Benchmark for AgIO3 (Pca21)

Volume. In the lab it is 15.94 Å³/atom (diffraction). Calculations give 15.52 Å³/atom with PBE+D3, 15.42 Å³/atom with SCAN, 14.98 Å³/atom with GGA-PBEsol, 14.04 Å³/atom with LDA, 15.04 Å³/atom with r2SCAN+rVV10, 16.43 Å³/atom with PBE0, 16.81 Å³/atom with GGA-PBE, 19.3 Å³/atom with revPBE, 15.66 Å³/atom with r2SCANh, 17.77 Å³/atom with B3LYP, 17.46 Å³/atom with vdW-DF2, 16.58 Å³/atom with LAK, 15.63 Å³/atom with r²SCAN and 16.33 Å³/atom with HSE06.

Band gap. Experiment gives 3.4 eV (approximate value). Calculations give 2.10 eV with LDA, 4.55 eV with DD-r2SCANH with spin-orbit coupling, on the r2SCAN+rVV10 structure, 5.09 eV with r2SCAN0, 4.58 eV with PBE0, on the r2SCAN+rVV10 structure, 5.06 eV with DD-RSH-CAM with spin-orbit coupling, on the r2SCAN+rVV10 structure, 2.74 eV with r²SCAN, 2.23 eV with vdW-DF2, 4.81 eV with PBE0, 2.15 eV with GGA-PBEsol, 2.73 eV with r2SCAN+D3, 2.23 eV with optB88-vdW, 2.30 eV with GGA-PBE, 2.20 eV with rev-vdW-DF2 and 2.24 eV with PBE+D3.

Formation energy. In the lab it is -40.9 kcal/mol, or -0.355 eV/atom (formation enthalpy, 298 K) and -42.02 kcal/mol, or -0.3644 eV/atom (formation enthalpy, 298 K). Calculations give -0.274 eV/atom with GGA-PBE, -0.294 eV/atom with r2SCANh, -0.328 eV/atom with vdW-DF-cx, -0.194 eV/atom with HSE06, corrected for spin-orbit coupling, -0.496 eV/atom with LDA, -0.256 eV/atom with HSEsol, -0.232 eV/atom with BLYP, -0.224 eV/atom with HSE06+D3, -0.331 eV/atom with GGA-PBEsol, -0.405 eV/atom with rVV10, -0.216 eV/atom with PBE0, -0.24 eV/atom with HSE06, -0.363 eV/atom with rev-vdW-DF2 and -0.144 eV/atom with revPBE.